Compound; Space group; System; Theory; Remark; Result; measured
CsCl; P63/mmc; -; DFT (PBE); -; volume per atom 54.0 Å³/atom; CsCl (Pm-3m): volume = 35.04 Å³/atom (diffraction)
c-BP; -; -; GW (G₀W₀@PBE); -; calculated E_g 1.92 eV; band gap = 2.0 eV (300 K)
KMgAs; P4/nmm; -; DFT (PBEsol); without LO-TO splitting; highest Γ-point phonon frequency 295 cm^-1; -
CdCN2; R-3m; at 10 GPa; PET-MAD-S 1.6 (machine-learned potential); -; volume per atom 12.0 Å³/atom; CdCN2 (R-3m) at ambient pressure: volume = 13.10 Å³/atom (diffraction)
cubic HgF2; -; at 1.5 GPa; DFT-LDA; -; calculated minimum vertical band gap 0.634 eV; -
BN; F-43m; at 6 GPa; DFT-LDA; -; calculated minimum vertical band gap 8.787 eV; BN (hexagonal layered, P63/mmc): smallest direct gap = 6.36 eV (film, 300 K, photocurrent excitation spectroscopy)
LuNi2 Laves phase; -; -; revPBE; -; volume per atom 14.9 Å³/atom; volume = 14.81 Å³/atom (diffraction)
antifluorite Na2S; Fm-3m; -; DFT-LDA; -; calculated minimum vertical band gap 2.490 eV; -
cubic GaSb; -; +2.4% equibiaxial strain in (001), other strain components zero; DFT (PBEsol); -; "energy relative to the unstrained structure 10.58 meV/atom; avg. in-plane stress (+ = tension) 2.515 GPa"; -
B2 CsBr; -; -; PET-OMAD-S (machine-learned potential); -; volume per atom 38.1 Å³/atom; -
Hf2VN3; I4/mmm; -; DFT (PBE); -; magnetic moment 0.25 μB/atom; -
alpha-Ca; -; -1% biaxial strain parallel to (111); MEAM (force field); -; volume per atom 42.9 Å³/atom; unstrained Ca (Fm-3m): volume = 43.34 Å³/atom (diffraction)
CsCl-type LiAg; -; -; LDA (VWN); -; density of states N(E) averaged over approximately E_F ± 0.2 eV 0.304 states/eV per atom; -
CrB-type NiB; -; -; DFT (PBEsol); -; "frequency of the lowest Γ-point optical mode (negative values denote imaginary frequencies) 207.8 cm^-1; electron-phonon coupling strength λ 0.224; electron mean free path at room temperature 11.66 nm"; -
φ-AgIn2; -; -; PW91; -; calculated E_g 0.00 eV; band gap = 0 eV (C16, a metal, no gap)
Nb; Im-3m; -; DFT (PBE); -; volume per atom 18.1 Å³/atom; volume = 18.56 Å³/atom (diffraction)